DFT results

crystal & space group & case & functional & remark & V/N [Å3/atom] & observed \\
\hline
PbCd₄S₃Se₂ & I4mm, no. 107 & - & PET-OMAD-S (machine-learned potential) & - & 22.1 & - \\
Co₉B₂Ge₄ & I4̄2m, no. 121 & [001] axis strained uniaxially by +4.5% & PBEsol & - & 10.8 & - \\
wolframite-type indium tantalate & - & [100] axis strained uniaxially by -2% & PET-OMat-S (machine-learned potential) & - & 12.5 & unstrained InTaO4 (P2/c): volume = 11.98 Å³/atom (diffraction) \\
ZnO2 & Pa-3 & -3% uniaxial strain along [111] & PET-MAD-S 1.6+D3(BJ) (machine-learned potential) & - & 9.5 & - \\
GeCl3 & R-3 & - & r2SCAN+D3(BJ) & - & 29.8 & - \\
MoIrNi & P2₁/m, no. 11 & ε_biax = -1% in the (001) plane & HSEsol & - & 12.8 & - \\
Ir₈FeCo & Cmmm, no. 65 & - & r2SCAN & - & 13.8 & - \\
Hf₂InN & R3̄m, no. 166 & [112̄0] axis strained uniaxially by +1% & r2SCAN & - & 16.8 & - \\
Al₆Se₅S & P3m1, no. 156 & external pressure of 1.5 GPa & r2SCAN+D4 & - & 23.4 & - \\
Y₅NiS₄ & I4/m, no. 87 & - & MACE-MPA-0 (machine-learned potential) & - & 21.7 & - \\
B5PBi2Sb2 & Imm2 & - & BLYP & - & 19.2 & - \\
spinel magnesium orthogermanate & - & external pressure of 2.5 GPa & PBEsol & - & 10.0 & Mg2GeO4 (Fd-3m) at ambient pressure: volume = 10.01 Å³/atom (diffraction) \\
sulphuryl chloride & Fdd2, no. 43 & - & vdW-DF2 & - & 21.3 & - \\
BaLaN & P4/nmm, no. 129 & - & r2SCANh & - & 32.6 & - \\
Co3Au3In2 & Pm & - & MACE-MPA-0 (machine-learned potential) & - & 16.2 & - \\
LuCrO₄ & C2/c, no. 15 & - & PBEsol & doubtful: it relaxed to a cell whose proportions differ from the given one's by over 8% & 11.1 & LuCrO4 (I41/amd): volume = 12.76 Å³/atom (diffraction) \\